Calculations on Ru₃CoAl₆ [P3m1, no. 156] with PET-OMat-S (machine-learned potential) yield a volume of 15.2 Å³ per atom.
With SevenNet-0 (machine-learned potential), we obtain for kesterite Cu2ZnSnSe4 [I-4] (-2.25% biaxial strain in the (001) plane, other dimensions held) an E(ε) − E(0) of 9.064 meV/atom and a mean in-plane normal stress in the tension-positive convention of -2.851 GPa.
Measurements on Rb2SnCl6 (Fm-3m) find a volume of 28.94 Å³/atom (diffraction). With PBEsol, we obtain for vacancy-ordered double perovskite Rb₂SnCl₆ [Fm3̄m, no. 225] a volume of 28.6 Å³ per atom.
Calculations on SbCoS3 [P4mm] with PET-MAD-S 1.6 (machine-learned potential) yield a volume of 19.4 Å³ per atom.
With HSE06@PBE, we obtain for Zn₄SnSiO₈ [I4̄, no. 82] a theoretical VBM–CBM gap of 3.62 eV.
With PBE+D3(BJ), we obtain for BaAg₂S₂ [P3̄m1, no. 164] a harmonic average of the effective mass of holes over crystal directions of 0.336 m₀.
With EAM (force field), we obtain for CsCl-type CoAl (+1% (110) biaxial strain, out-of-plane dimension fixed) a frequency of the lowest Γ-point optical mode (negative values denote imaginary frequencies) of 345.8 cm⁻¹.
Calculations on TiVO₄ [I4̄m2, no. 119] (initially of Imm2 symmetry) with LDA yield a formation energy per atom of -3.06 eV per atom.
Calculations on rhombohedral AgBiSe2 [R-3m] (+3% uniaxial strain along [0001]) with PBE yield a theoretical minimum vertical band gap of 0.948 eV.
Calculations on a 2D sheet of BN (-1% equibiaxial in-plane strain) with Tersoff (force field) (remark: without LO-TO splitting) yield a highest-frequency Γ mode without LO–TO splitting of 1727 cm⁻¹.
Calculations on HfMn₃Fe₃SiGe₅ [P2, no. 3] with PBEsol yield a net magnetic moment μ of 0.72 μB/atom.
With MACE-MPA-0 (machine-learned potential), we obtain for HfTi₂VSi₄ [Pmm2, no. 25] (remark: without LO-TO splitting) a highest-frequency Γ mode without LO–TO splitting of 387 cm⁻¹.
Calculations on ScTaO4 [P21] (+1% uniaxial strain along [100], other dimensions held) with PBE yield an average nearest-neighbor distance ⟨d_NN⟩ of 2.031 angstrom, a minimum first-shell coordination distance d_min of O of 1.961 angstrom and a distance from oxygen to the furthest atom in its first coordination sphere of 2.237 angstrom.
Calculations on Ca3AsSb [Pm-3m] (+2.4% uniaxial strain along [110], other dimensions held) with PBEsol yield a theoretical minimum vertical band gap of 0.309 eV.
Calculations on a 2D sheet of HfSe₂ with r2SCAN yield a VBM depth below vacuum of 5.94 eV.
Calculations on KBa₄Fe₁₀As₁₀ [I4/m, no. 87] with PBE yield a formation energy per atom of -0.51 eV per atom.
Calculations on LuNbSe₄ [P6̄m2, no. 187] ((0001) biaxial strain, ε = +0.5%) with PBE+D3(BJ) yield a cell parameter a of 3.545 angstrom, a c lattice constant of 12.93 angstrom, a theoretical density of 6.888 g cm⁻³, an average nearest-neighbor distance ⟨d_NN⟩ of 2.698 angstrom, a minimum first-shell coordination distance d_min of Nb of 2.625 angstrom and a distance from niobium to the furthest atom in its first coordination sphere of 2.625 angstrom.
Calculations on SnHgSe₂ [R3̄m, no. 166] with PBE (remark: without LO-TO splitting) yield a highest-frequency Γ mode without LO–TO splitting of 125 cm⁻¹.
Calculations on a 2D sheet of PtSSe with PBEsol yield a frequency of the lowest Γ-point optical mode (negative values denote imaginary frequencies) of 208.1 cm⁻¹.
Calculations on HfSnS₂Se₂ [P3m1, no. 156] (-4.5% (0001) biaxial strain, out-of-plane dimension fixed) with GLLB-SC yield a conduction-band effective mass of 0.41 m₀.
Measurements on CdTe (F-43m) find a volume of 34.01 Å³/atom (diffraction). With MACE-MPA-0 (machine-learned potential), we obtain for zinc-blende CdTe [F-43m] a volume of 36.8 Å³ per atom.
Experiment gives unstrained ZnO (P63mc) a band gap of 3.44 eV (0 K). Calculations on ZnO [P4/mmm, no. 123] ((001) biaxial strain, ε = +2.4%) with HSE06 (remark: doubtful: the step to a band edge, which was taken from another method's bands, may not hold here) yield a theoretical minimum vertical band gap of 3.168 eV.
With PBE+U, we obtain for NaFeAlF₆ [Imma, no. 74] a cell parameter a of 6.938 angstrom, a unit-cell parameter b of 7.188 angstrom and a c lattice constant of 10.20 angstrom.
With AM05, we obtain for Nb₃Si [I4̄, no. 82] (-2.25% (001) biaxial strain, out-of-plane dimension fixed) a near-Fermi-level density of states (DOS, window half-width ≈ 0.4 eV) of 0.708 states/eV per atom.
In the lab, unstrained RbF (Fm-3m) shows a volume of 22.43 Å³/atom (diffraction). With PBE, we obtain for RbF [Fm3̄m, no. 225] (-1% uniaxial deformation along [110]) a volume of 22.9 Å³ per atom.
With PET-OMat-S (machine-learned potential), we obtain for GaAlP₂ [P3m1, no. 156] (P3m1-ordered, unlike-pair fraction 12%) an energy measured from that of the P3m1 ordering with an unlike-pair fraction of 38% of -0.492 meV/atom.
With LDA, we obtain for RuAg [P6̄m2, no. 187] a theoretical VBM–CBM gap of 0.00 eV.
Calculations on PdSb3 [Im-3] with SevenNet-0 (machine-learned potential) yield a volume of 27.0 Å³ per atom.
Calculations on BaFe2SnO6 [P4/mmm] with PET-OMat-S (machine-learned potential) yield a frequency of the lowest Γ-point optical mode (negative values denote imaginary frequencies) of -144.9 cm⁻¹.
When WO3 (P21/c) is measured, the electron mass is 0.9 m_e (298 K, approximate value). With r2SCAN, we obtain for ReO3-type WO₃ (remark: doubtful) a conduction-band effective mass of 0.26 m₀.
Measurements on Sc3AlC (Pm-3m) find a = 4.48 Å (perovskite). Calculations on antiperovskite Sc3AlC [Pm-3m] with PBE yield a cell parameter a of 4.505 angstrom, a theoretical density of 3.159 g cm⁻³ and an average nearest-neighbor distance ⟨d_NN⟩ of 2.439 angstrom.
Experiment gives V2O3 (Ia-3) an ordered moment of 0.71 μB (cubic bixbyite, for V, 4 K, neutron powder diffraction). Calculations on V2O3 [Ia-3] with PBEsol yield a near-Fermi-level density of states (DOS, window half-width ≈ 0.4 eV) of 0.700 states/eV per atom, a spin polarisation of the electronic states near the Fermi level of 94.85 % and a maximum site-projected spin moment of 1.565 μB.